At the HSE06 level, TlCdRhBr6 (space group P312) (lattice fixed to that of TlCdRhCl6) shows a calculated direct band gap of 2.599 eV.
According to optB88-vdW, magnesium orthotitanate (space group C2/m) (lattice fixed to that of Mg2HfO4) has a calculated direct band gap of 2.413 eV.
At the DSH level, PdSO4 (space group C2/c) shows a calculated direct band gap of 5.469 eV.
According to HSE06, NaTlSe2S (space group Cm) has a calculated direct band gap of 1.786 eV.
At the HSE06 level, K4Au4Se2TeS (space group Imm2) shows a calculated direct band gap of 2.980 eV.
At the HSE06 level, GaAl3SeTe5 (space group Pm) (on the lattice of GaSb3SeTe5) shows a calculated direct band gap of 1.199 eV.
According to HISS+SOC, LiLuPdSn (space group F-43m) (on the lattice of LiLuNiSn) has a calculated direct band gap of 1.226 eV.
According to AM05, 2H-SiGe has a calculated direct band gap of 0.427 eV.
According to HSE06, K2SiP2 (space group Ibam) has a calculated direct band gap of 2.554 eV.
According to mBEEF, gamma-gallium(II) selenide (space group R3m) (uniaxial [1-100] strain of +2.4%, laterally clamped) has a calculated direct band gap of 1.337 eV. Experiment gives unstrained GaSe (R3m) a band gap of 2.0 eV.
At the r2SCAN level, NaAuBaTeSe (space group P2) (-2.4% uniaxial deformation along [010]) shows a calculated direct band gap of 2.511 eV.
At the SCAN level, NaGeAs (space group R3m) (lattice fixed to that of NaGeP) shows a calculated direct band gap of 1.898 eV.
According to HISS, Cs2Rb3LiF6 (space group C2) has a calculated direct band gap of 7.767 eV.
According to HSE06, Al5N2As3 (space group I-4m2) (lattice fixed to that of Ga5N2As3) has a calculated direct band gap of 1.787 eV.
According to DD-RSH-CAM, B1 zinc(II) oxide (under biaxial strain of +0.75% in the (110) plane) has a calculated direct band gap of 4.485 eV. Experimentally, unstrained ZnO (wurtzite, P63mc) has a band gap of 3.2 eV.
At the RS-DDH level, MgCd5Se6 (space group C222) shows a calculated direct band gap of 1.974 eV.
According to r2SCAN, InCuHfSe3 (space group Cmcm) has a calculated direct band gap of 0.740 eV.
At the PBEsol level, CaGa2S3Se (space group P1) shows a calculated direct band gap of 2.724 eV.
According to HSE06, chromium diphosphide (space group P6_3/mmc) has a calculated direct band gap of 0.817 eV and a hole effective mass (harmonic mean over directions) of 0.555 m₀.
At the RS-DDH level, SrCaNI (space group R3m) (lattice fixed to that of SrCaNBr) shows a calculated direct band gap of 3.181 eV.
According to LDA, gallium(III) phosphide has a calculated direct band gap of 1.875 eV. As measured, it has a smallest direct gap of 2.78 eV (zincblende, 300 K, at zone centre).
At the PBEsol level, Sc4GeO8 (space group C2/m) (lattice fixed to that of Ga4GeO8) shows a calculated direct band gap of 3.766 eV.
At the HSE06 level, LuZnNO (space group P4/mmm) shows a calculated direct band gap of 1.315 eV.
According to DD-r2SCANH, Ca3Sn2O7 (space group Cmmm) has a calculated direct band gap of 5.092 eV.